scheelite-type gadolinium arsenate, in the GdTaO4 lattice; HSE12; electron effective mass: 0.42 m0
V3Ru2Fe2 (space group C2/m), ferromagnetic alignment; r2SCAN meta-GGA; largest local spin magnetic moment μ_spin: 2.666 μ_B
Fe3PdPtNi7 (space group Pmmm); HSE06 hybrid DFT; mean atomic volume: 12.1 Å³ per atom
Nb7Ru (space group Im-3m), +4.5% uniaxial strain along [001]; AM05; average DOS within approximately ±0.2 eV of the Fermi level: 1.062 states/eV per atom
LiSbO2 (space group P4/nmm); DD-RSH-CAM; calculated band-gap energy: 1.81 eV
Cs2Rb2NiPdSe4 (space group Pmm2); HSE06 hybrid DFT; mean atomic volume: 30.7 Å³ per atom
Sr2TeCl2 (space group R-3m), in the Sr2TeBr2 lattice; vdW-DF-cx; C33: 15.14 GPa; C44: 7.88 GPa; isotropic Poisson ratio (VRH): 0.245
Ti2Sn (space group P63/mmc), +2.4% biaxial strain in the (10-10) plane; DFT-LDA; mean atomic volume: 17.7 Å³ per atom; vs experiment: unstrained Ti2Sn (P63/mmc): volume = 17.81 Å³/atom (diffraction)
TaNb4Ru5 (space group P2/m), at 5 GPa; DFT (PBEsol); average DOS within approximately ±0.2 eV of the Fermi level: 0.655 states/eV per atom
TiCr2 (space group Fd-3m), +2.4% uniaxial strain parallel to [111]; DFT (PBEsol); E_strained − E_unstrained: 5.128 meV atom⁻¹; σ_uniaxial (tensile > 0): 5.444 GPa
Gd3Si7 (space group Cmmm); r2SCAN meta-GGA; mean atomic volume: 19.3 Å³ per atom
Hg4Zn4Se7Te (space group P3m1); r2SCAN meta-GGA; a: 4.199 Å; lattice parameter c: 28.03 Å; ρ: 6.765 g/cc; mean nearest-neighbour distance: 2.542 Å